When CrIn (Fd-3m) is calculated with r2SCAN+SOC, the density of states within about 0.2 eV of the Fermi level is 0.455 states/eV per atom, the largest spin moment on one atom is 3.912 μB and the largest orbital moment on one atom, in size is 0.010 μB.

When CrB-type BV (#63) (uniaxially strained by -2.25% along [100]) is calculated with SCAN+rVV10, the density of states within about 0.2 eV of the Fermi level is 0.282 states/eV per atom, the mean Fermi velocity is 4.326 10⁵ m/s, the energy relative to the unstrained cell is 7.512 meV/atom and the uniaxial stress, positive in tension is -11.77 GPa.

We ran r2SCAN+rVV10 on Y2Zr2Rh3 (R-3m) (+1% biaxial strain in the (0001) plane) and found that its density of states within about 0.2 eV of the Fermi level is 0.522 states/eV per atom.

When BaFe2LaO5 (#123) (ferromagnetic configuration) is calculated with HSE06, the density of states within about 0.2 eV of the Fermi level is 0.029 states/eV per atom, the spin polarisation near the Fermi level is -100 % and the largest spin moment on one atom is 4.013 μB.

We ran HSE12s on Ag3Pt4W (#139) and found that its density of states within about 0.2 eV of the Fermi level is 0.349 states/eV per atom.

When CMoNNb (#12) is calculated with GGA-PBEsol, the density of states within about 0.2 eV of the Fermi level is 0.453 states/eV per atom.

When fct CoPt (shear strain of +3.38% between the [100] and [001] directions) is calculated with WC, the density of states within about 0.2 eV of the Fermi level is 1.110 states/eV per atom, the mean Fermi velocity is 3.738 10⁵ m/s, the spin polarisation near the Fermi level is -64.78 %, the largest spin moment on one atom is 1.932 μB, the energy relative to the unstrained cell is 6.916 meV/atom and the shear stress is 4.981 GPa. Experimentally, CoPt (P4/mmm) has an ordered moment of 1.7 μB (for Co, on a powder).

When Br5Rb2V (#107) (-2.4% uniaxial deformation along [001], cell otherwise fixed) is calculated with WC (remark: doubtful: the average over energy may be far from the value at the Fermi level itself, and can even change the other way), the density of states within about 0.2 eV of the Fermi level is 0.807 states/eV per atom.

When AsAuC2Ta4 (#187) (+1.6% biaxial strain parallel to (0001), zero out-of-plane strain) is calculated with GGA-PBEsol, the density of states within about 0.2 eV of the Fermi level is 0.349 states/eV per atom, the energy relative to the unstrained cell is 10.77 meV/atom and the mean in-plane stress, positive in tension is 7.525 GPa.

We ran LDA on Ag2IrSc4Zn (#166) (at a pressure of 12 GPa) and found that its density of states within about 0.2 eV of the Fermi level is 0.735 states/eV per atom.

We ran mBEEF on double perovskite FeMoO6Pb2 and found that its density of states within about 0.2 eV of the Fermi level is 0.197 states/eV per atom, its spin polarisation near the Fermi level is -100 % and its largest spin moment on one atom is 3.946 μB.

When HfZrTiSe6 (Cm) (+2% uniaxial strain along [100], other dimensions held) is calculated with rev-vdW-DF2, the density of states within about 0.2 eV of the Fermi level is 0.171 states/eV per atom, the energy relative to the unstrained cell is 2.990 meV/atom and the uniaxial stress, positive in tension is 2.132 GPa.

When Mn2Te6Ti (#12) (shear strain of +3% between the [010] and [001] directions) is calculated with rev-vdW-DF2, the density of states within about 0.2 eV of the Fermi level is 0.570 states/eV per atom, the spin polarisation near the Fermi level is -46.41 %, the largest spin moment on one atom is 2.664 μB, the energy relative to the unstrained cell is 1.296 meV/atom and the shear stress is 0.535 GPa.

We ran OFR2 on ordered Ta0.8Nb0.2C (#87) and found that its density of states within about 0.2 eV of the Fermi level is 0.326 states/eV per atom.

When ordered ScAgCuIn0.5Ga0.5 (#115) is calculated with r²SCAN, the density of states within about 0.2 eV of the Fermi level is 0.348 states/eV per atom, the elastic constant C11 is 168.9 GPa, the elastic constant C12 is 49.76 GPa, the elastic constant C13 is 95.50 GPa, the elastic constant C33 is 122.3 GPa and the elastic constant C44 is 56.45 GPa.

We ran SCAN on SbAl4PAs4 (R3m) and found that its density of states within about 0.2 eV of the Fermi level is 0.313 states/eV per atom.

When D03 AlFe3 (uniaxially strained by +0.75% along [110]) is calculated with HSEsol, the density of states within about 0.2 eV of the Fermi level is 0.376 states/eV per atom, the spin polarisation near the Fermi level is -36.27 % and the largest spin moment on one atom is 2.885 μB. As measured, unstrained AlFe3 (Fm-3m) has an ordered moment of 1.5 μB (for Fe).

When FeGaPt2 (#139) (uniaxially strained by -2% along [001]) is calculated with GGA-PBEsol, the density of states within about 0.2 eV of the Fermi level is 0.868 states/eV per atom, the mean Fermi velocity is 2.806 10⁵ m/s, the spin polarisation near the Fermi level is -73.70 %, the largest spin moment on one atom is 2.879 μB, the magnetocrystalline anisotropy (positive for an easy axis) is -0.638 meV/atom and the magnetocrystalline anisotropy per volume (positive for an easy axis) is -7.374 MJ/m³.

When ordered Sn0.5Ge0.125Si0.375 (#156) is calculated with WC, the density of states within about 0.2 eV of the Fermi level is 0.260 states/eV per atom.

When PuPt (Cmcm) is calculated with GGA-PBEsol, the density of states within about 0.2 eV of the Fermi level is 3.707 states/eV per atom, the mean Fermi velocity is 0.974 10⁵ m/s, the spin polarisation near the Fermi level is 87.36 % and the largest spin moment on one atom is 4.809 μB.

When a sheet of ordered CdSe0.5Te0.5 is calculated with LDA, the density of states within about 0.2 eV of the Fermi level is 0.208 states/eV per atom.

We ran r²SCAN on Cd4Y (#51) and found that its density of states within about 0.2 eV of the Fermi level is 0.433 states/eV per atom.

When GaIn2Mg3Sr3 (#189) is calculated with LDA (remark: doubtful), the density of states within about 0.2 eV of the Fermi level is 0.626 states/eV per atom.

When AgBiNi3Sb2 (#8) (uniaxially strained by +0.75% along [001]) is calculated with r²SCAN, the density of states within about 0.2 eV of the Fermi level is 0.416 states/eV per atom, the energy relative to the unstrained cell is 0.342 meV/atom and the uniaxial stress, positive in tension is 0.738 GPa.

When InTe2 (#164) is calculated with MS-B86bl, the density of states within about 0.2 eV of the Fermi level is 0.586 states/eV per atom and the mean Fermi velocity is 7.504 10⁵ m/s.

When PtS4W (#12) is calculated with r²SCAN, the density of states within about 0.2 eV of the Fermi level is 0.440 states/eV per atom.

We ran vdW-DF3-opt2 on 1T-NbTe2 (P-3m1) and found that its density of states within about 0.2 eV of the Fermi level is 0.688 states/eV per atom and its mean Fermi velocity is 4.270 10⁵ m/s.

When Al5CoNi4 (#156) (at a pressure of 2 GPa) is calculated with MS1, the density of states within about 0.2 eV of the Fermi level is 0.533 states/eV per atom, the spin polarisation near the Fermi level is -20.95 % and the largest spin moment on one atom is 1.507 μB.

We ran r²SCAN on CrIr3 (#221) and found that its density of states within about 0.2 eV of the Fermi level is 0.664 states/eV per atom, its mean Fermi velocity is 6.115 10⁵ m/s, its spin polarisation near the Fermi level is 41.09 % and its largest spin moment on one atom is 2.389 μB.

When CrMnMo2 (#225) is calculated with SCAN, the density of states within about 0.2 eV of the Fermi level is 0.888 states/eV per atom and the mean Fermi velocity is 3.506 10⁵ m/s.

We ran optB86b-vdW on W2N3 (P63/mmc) and found that its density of states within about 0.2 eV of the Fermi level is 0.402 states/eV per atom.

When GeNi2Si3Zr3 (#8) is calculated with HSE06, the density of states within about 0.2 eV of the Fermi level is 0.256 states/eV per atom.